spinel Mg₂GeO₄ by LDA -> effective mass of electrons 0.33 m_0
dolomite MgCaC₂O₆ (R3̄, #148), at 4 GPa by PBEsol -> unit-cell parameter a 4.782 Å, lattice parameter c 15.46 Å, mass per unit volume 2.999 g/cc, mean NN distance 1.470 Å, shortest Ca–X distance (X in the first shell) 2.333 Å, longest center-to-vertex distance in the Ca coordination polyhedron 2.333 Å [experiment: MgCaC2O6 (dolomite, R-3) at ambient pressure: a = 4.842, c = 15.95 Å, density 2.85 g/cm³ (specific gravity)]
griceite (LiF), -2% biaxial strain in the (111) plane by WC -> strain energy 4.017 meV atom⁻¹, direction-averaged in-plane stress σ_ip (positive for tension) -3.647 GPa
α-NiS (P63/mmc), at 15 GPa by r2SCAN (remark: doubtful) -> electron-phonon mass enhancement parameter λ 0.582
beta-cristobalite SiO₂ (I4̄2d, #122), at 4 GPa by PBEsol -> cell volume per atom 13 A^3/atom [experiment: SiO2 (P3221) at ambient pressure: volume 12.55 Å³/atom (diffraction)]
Mo₂CGe (P6̄m2, #187) by r2SCAN -> electrical resistivity at 300 K 23 μΩ cm
wurtzite ZnS (P6₃mc, #186), -2% uniaxial strain along [0001] by Stillinger-Weber (force field) -> strain energy 1.696 meV atom⁻¹, uniaxial stress (+ tensile, − compressive) -1.442 GPa
Al (Fm-3m) by PBEsol -> unit-cell parameter a 4.015 Å, mass per unit volume 2.770 g/cc, mean NN distance 2.839 Å [experiment: a = 4.049 Å (fcc, powder XRD), density 2.7 g/cm³ (fcc)]
rock-salt ScSb, +1% biaxial strain in the (110) plane, other dimensions held by MACE-MPA-0 (machine-learned potential) -> minimum optical phonon frequency ω_min at the Γ point (imaginary modes negative) 182.6 cm^-1
CsBrF6 (R-3) by PBEsol -> calculated VBM–CBM gap 4.0 eV
ordered Mg₀.₅Cd₀.₅O (P4/mmm, #123) by PBEsol (remark: doubtful) -> Grüneisen constant γ at room temperature 2.511
Hf₂CN (R3̄m, #166) by PBEsol -> cell volume per atom 12 A^3/atom